{"compound": "ordered Mg₀.₂Hg₀.₄Cd₀.₄Te", "space_group": "I4̄m2", "method": "HSE06+D3", "formation energy from the elements [eV per atom]": -0.5}
{"compound": "orthorhombic MnNiGe", "space_group": "Pnma", "system": "(210)-oriented surface", "method": "r2SCAN meta-GGA", "meta-GGA (r2SCAN) adsorption energy for *H [eV]": -0.709, "CO adsorption energy using the regularized-restored SCAN (r²SCAN) functional [eV]": -1.46, "r²SCAN adsorption energy difference ΔE_H − ΔE_CO [eV]": 0.76}
{"compound": "Zr2GaSi", "space_group": "Amm2", "system": "(111) surface", "method": "r2SCAN meta-GGA", "E_surf [J/m²]": 1.7}
{"compound": "Ni₂NbSb", "space_group": "Fm3̄m", "method": "r2SCAN meta-GGA", "bulk elastic modulus [GPa]": 185}
{"compound": "1T-tantalum disulfide", "system": "(0001)-oriented surface", "method": "r²SCAN+rVV10", "E_surf [J/m²]": 0.2}
{"compound": "ThNi", "space_group": "Pnma", "system": "(101)-oriented surface", "method": "r2SCAN meta-GGA", "remark": "on (101), with the saddle 0.22 eV below the gas", "activation barrier E_a for dissociative adsorption of NH₃(g) calculated with the r2SCAN functional [eV]": 0.00}
{"compound": "KSnAs", "space_group": "P6₃mc", "method": "r²SCAN+rVV10", "formation energy from the elements [eV per atom]": -0.5}
{"compound": "ordered MgSn₀.₅Ge₀.₅N₂", "space_group": "Pmn2₁", "system": "interstitial Li", "method": "the study of a defect (r²SCAN, against HSE06's band edges)", "defect formation energy for a midgap Fermi level, minimized over the allowed atomic chemical potentials [eV]": 0.40, "energy to form the interstitial from its elemental reservoir at a mid-gap Fermi level [eV]": -0.32}
{"compound": "MnFe4SiB2", "space_group": "I4/mcm", "observed": "MnFe4SiB2 (alloy, tetragonal Cr5B3 type, I4/mcm): saturation moment per atom 1.065 μB (5 K, SQUID magnetometry)", "method": "r2SCAN meta-GGA", "largest atomic magnetic moment [Bohr magnetons]": 2.59, "μ_0M [T]": 1.63, "abs(P(E_F)) [%]": 18, "energy change from FM to the most stable non-FM ordering [meV per magnetic atom]": 53}
{"compound": "AlB2-type NbB2", "space_group": "P6/mmm", "observed": "density 7 g/cm³ (ε, hexagonal, theoretical density from lattice)", "method": "r2SCAN meta-GGA", "D_calc [g/cm3]": 6.87, "signed distance to the hull of all other phases (positive above) [meV per atom]": 1, "density of states at the Fermi energy [per eV per atom]": 0.33}
{"compound": "Co2MnGe", "space_group": "P4/mmm", "system": "(111) surface", "method": "r2SCAN meta-GGA", "E_surf [J/m²]": 1.8}
{"compound": "MnFe₆Al₅", "space_group": "Cmmm", "method": "r2SCAN meta-GGA", "D_calc [g/cm3]": 5.77, "signed distance to the hull of all other phases (positive above) [meV per atom]": 108, "cohesion energy [eV per atom]": 4.24, "density of states at the Fermi energy [per eV per atom]": 0.62}